DFT results

GaAl2As3 [I-4m2], (001) in-plane biaxial strain of +2%; DFT (PBE) (remark: without LO-TO splitting); highest zone-center phonon frequency 361 cm⁻¹
Sb2Te3 [Pnma]; PET-OMAD-S+D3(BJ) (machine-learned potential) (remark: without LO-TO splitting); highest zone-center phonon frequency 161 cm⁻¹ [expt.: Sb2Te3 (rhombohedral, R-3m): highest zone-centre phonon = 165 cm⁻¹ (Raman spectroscopy)]
In2AlP2As [Imm2], uniaxial strain ∥ [010]: -1%; DFT (PBEsol) (remark: without LO-TO splitting); highest zone-center phonon frequency 422 cm⁻¹
La2Si2O7 [Fd-3m]; MACE-MPA-0+D3(BJ) (machine-learned potential) (remark: without LO-TO splitting); highest zone-center phonon frequency 687 cm⁻¹
In2CO [P-6m2]; DFT (LDA) (remark: without LO-TO splitting); highest zone-center phonon frequency 481 cm⁻¹
wurtzite GaAs, (10-10) plane strained biaxially by +2%, remaining dimensions unchanged; Tersoff (force field) (remark: without LO-TO splitting); highest zone-center phonon frequency 331 cm⁻¹ [expt.: GaAs (P63mc): highest zone-centre phonon = 267 cm⁻¹ (nanostructure, Raman scattering at room temperature)]
Y2InHf2N5 [R-3m]; SevenNet-l3i5 (machine-learned potential) (remark: without LO-TO splitting); highest zone-center phonon frequency 611 cm⁻¹
Fe3Rh4In [Pmmm]; MACE-MPA-0 (machine-learned potential) (remark: without LO-TO splitting); highest zone-center phonon frequency 256 cm⁻¹
VRuSi [F-43m], on the lattice of VNiSi; DFT (PBEsol) (remark: without LO-TO splitting); highest zone-center phonon frequency 378 cm⁻¹
Li2TaNbSe6 [R3]; MACE-MPA-0 (machine-learned potential) (remark: without LO-TO splitting); highest zone-center phonon frequency 242 cm⁻¹
MgPbN2 [P3m1], 12 GPa; SevenNet-0+D3(BJ) (machine-learned potential) (remark: without LO-TO splitting); highest zone-center phonon frequency 619 cm⁻¹
W4GaTe8 [F-43m]; PET-MAD-S 1.6 (machine-learned potential) (remark: without LO-TO splitting); highest zone-center phonon frequency 255 cm⁻¹
zinc-blende SiGe [F-43m], +1% biaxial strain in the (001) plane, other dimensions held; DFT (PBEsol) (remark: without LO-TO splitting); highest zone-center phonon frequency 399 cm⁻¹ [expt.: Si0.5Ge0.5 (diamond-type random alloy, Fd-3m): highest zone-centre phonon = 490 cm⁻¹ (film, 300 K, Raman scattering)]
BaAlGeH [P3m1]; PET-MAD-S 1.6 (machine-learned potential) (remark: without LO-TO splitting); highest zone-center phonon frequency 1313 cm⁻¹ [expt.: highest zone-centre phonon = 1250 cm⁻¹ (powder, infrared and inelastic neutron scattering)]
SnSi4C5 [P3m1]; PET-OMAD-S (machine-learned potential) (remark: without LO-TO splitting); highest zone-center phonon frequency 896 cm⁻¹
B2 SrCd; DFT (r2SCAN) (remark: without LO-TO splitting); highest zone-center phonon frequency 102 cm⁻¹
GeBiInTe4 [I-4m2]; DFT (PBEsol) (remark: without LO-TO splitting); highest zone-center phonon frequency 121 cm⁻¹
ZrAl2 [Fd-3m]; PET-OMat-S (machine-learned potential) (remark: without LO-TO splitting); highest zone-center phonon frequency 473 cm⁻¹
α-quartz SiO2 [P3_121]; PET-OMat-S+D3(BJ) (machine-learned potential) (remark: without LO-TO splitting); highest zone-center phonon frequency 1128 cm⁻¹ [expt.: highest zone-centre phonon = 1157 cm⁻¹ (1.5 K, infrared reflectivity fit)]
A15 V3As [Pm-3n]; DFT (r2SCAN) (remark: without LO-TO splitting); highest zone-center phonon frequency 324 cm⁻¹
beta-GaS [P6_3/mmc], (0001) in-plane biaxial strain of -1.5%; PET-MAD-S 1.6+D3(BJ) (machine-learned potential) (remark: without LO-TO splitting); highest zone-center phonon frequency 375 cm⁻¹ [expt.: unstrained GaS (β, P63/mmc): highest zone-centre phonon = 360.7 cm⁻¹ (298 K, A1g mode, Raman)]
CsPbCl2Br [P4/mmm], uniaxial strain ∥ [100]: -1%; SevenNet-l3i5 (machine-learned potential) (remark: without LO-TO splitting); highest zone-center phonon frequency 118 cm⁻¹
MoSTe [R3m]; PET-MAD-S 1.6+D3(BJ) (machine-learned potential) (remark: without LO-TO splitting); highest zone-center phonon frequency 390 cm⁻¹
CdZnS2 [R3m]; PET-MAD-S 1.6+D3(BJ) (machine-learned potential) (remark: without LO-TO splitting); highest zone-center phonon frequency 347 cm⁻¹